Computed values

Q: What does HSEsol give for the (010) surface of Ba2HfOS3 in Immm (10.0 Å film)?
A: The computed smallest direct gap is 2.666 eV.

Q: What does GGA-PBEsol give for At1 Ba2 Na1 O6 in Fm-3m?
A: The bulk modulus B is 80 GPa.

Q: What does r2SCAN meta-GGA give for Os substituting for Fe in FeCo4Ga3 in P4/mmm (1 in 4)?
A: The electronic density of states near the Fermi level (within about 0.4 eV) is 0.411 states/eV per atom, the near-EF spin polarization is 16.29 % and the highest spin magnetic moment among all atomic sites is 3.133 μB.

Task: estimate the HSE06 hybrid DFT result for the (101) face of Hf2 Si2 Ti1 in P4/mbm (thickness t = 11.3 Å).
Answer: vacuum work function 3.75 eV

Experimentally, ScNbO4 (P2/c) has an optical gap of 4.8 eV (from a fit with excitons, not a Tauc plot, at room temperature, by diffuse reflectance, on a powder).
Task: estimate the HISS result for the (010) surface of ScNbO4 in C2/c (15.7 Å film) (remark: doubtful: the cells may differ in a second way, such as a distortion that only some of them made, so their differences needn't come from the stated change).
Answer: computed band gap 5.74 eV

Q: What does HSE06 hybrid DFT give for the (10-10) face of Ir1 Rh1 Ta1 in P6₃/mmc (thickness t = 7.6 Å)?
A: The computed band gap is 0.00 eV.

Task: estimate the HSE06 hybrid DFT result for the (100) face of Al1 Ga3 La1 in I4mm (thickness t = 9.0 Å) (remark: doubtful: it includes the strain energy of another functional's geometry).
Answer: surface energy per unit area 0.65 J m-2

Task: estimate the r2SCAN meta-GGA result for ordered Mg₀.₅Hg₀.₅S in Cm.
Answer: computed band gap 1.99 eV

Q: What does r²SCAN+D3(BJ)-ATM give for the (11-20) face of C1 N3 Nb2 Zr2 in R3m (thickness t = 4.8 Å)?
A: The electronic density of states near the Fermi level (within about 0.2 eV) is 0.456 states/eV per atom.

Q: What does HSE06 hybrid DFT give for a neutral missing Cu atom (v_{Cu}) (site 1 of 2) in Cu4 Pt3 in R3 (28-atom cell, Pt-rich growth conditions) (remark: doubtful: it includes the strain energy of another functional's geometry)?
A: The E_form is 1.20 eV.

Task: estimate the vdW-DF result for a neutral Si-on-Au antisite (Si_{Au}) in Au1 La1 Si3 Y1 in Fmmm (supercell size: 24 atoms).
Answer: electronic density of states near the Fermi level (within about 0.4 eV) 0.367 states/eV per atom

Q: What does r2SCAN meta-GGA give for H1 In1 K1 Sb1 in R3m?
A: The electron effective mass m* is 0.09 m_0.

Task: estimate the DFT-LDA result for S substituting for Se (S_{Se}) in C1 Sc5 Se4 in I4/m (1/12 substitution).
Answer: electronic density of states near the Fermi level (within about 0.4 eV) 0.477 states/eV per atom

Task: estimate the HSE06 hybrid DFT result for a neutral Se-on-Mo antisite (Se_{Mo}) (site 2 of 2) in Mo2 Nb1 Se8 W1 in Cm (supercell size: 24 atoms).
Answer: electronic density of states near the Fermi level (within about 0.4 eV) 0.296 states/eV per atom

Q: What does HSE06 hybrid DFT give for the (100) face of Ca2 Hf1 O4 in Pbam (thickness t = 8.5 Å)?
A: The IP is 6.51 eV.

In experiments on undoped SrTiO3 (perovskite, I4/mcm), the band gap is 3.26 eV (single crystal, 3 K, optical absorption).
Task: estimate the WC result for a neutral interstitial H atom (Hᵢ) in antiferrodistortive SrTiO₃ (supercell size: 40 atoms).
Answer: computed max. energy gap near EF 2.118 eV and computed HOMO-LUMO energy gap ΔEHL 0.000 eV

Task: estimate the DFT-LDA result for a neutral Sn-on-Ni antisite (Sn_{Ni}) in Au1 Ni2 Sn4 in R-3m (supercell size: 28 atoms).
Answer: electronic density of states near the Fermi level (within about 0.4 eV) 0.383 states/eV per atom

Q: What does r2SCAN meta-GGA give for Cl substituting for O (site 2 of 6) in NbTi3O8 in Pmm2 (1 in 16)?
A: The electronic density of states near the Fermi level (within about 0.4 eV) is 0.394 states/eV per atom.

Q: What does HSE06 hybrid DFT give for the (001) surface of KInS in Cmcm (6.0 Å film) (remark: doubtful: it includes the strain energy of another functional's geometry)?
A: The surface energy per unit area is 0.20 J m-2.

Task: estimate the r2SCAN meta-GGA result for a neutral Te vacancy (site 6 of 6) in MgCd2Zn3Te6 in Pmm2 (24-atom cell).
Answer: mean outward relaxation of the nearest neighbours around the defect -0.335 Å and largest displacement magnitude among host-lattice atoms 0.933 Å

Task: estimate the r2SCAN meta-GGA result for Pt substituting for Au (Pt_{Au}) in Au1 Ni1 Sb1 in F-43m (1/8 substitution).
Answer: cell length a 6.016 Å, mean distance between the dopant and its 4 nearest neighbours 2.613 Å and change in cell volume per atom -0.829 %

Q: What does HSE06 hybrid DFT give for Pd7Cu5 in C2/m (remark: doubtful: it includes the strain energy of another functional's geometry)?
A: The formation energy is -0.15 eV atom⁻¹.

Task: estimate the HSE06 hybrid DFT result for MgSc2VO6 in P1.
Answer: cell length a 5.145 Å, b 5.188 Å and length of lattice vector c 5.488 Å

Task: estimate the GGA-PBEsol result for a neutral interstitial Li atom (Liᵢ) in Pt1 Si1 Ti1 in Pnma (24-atom simulation cell, with respect to the elemental phases).
Answer: E_form 3.16 eV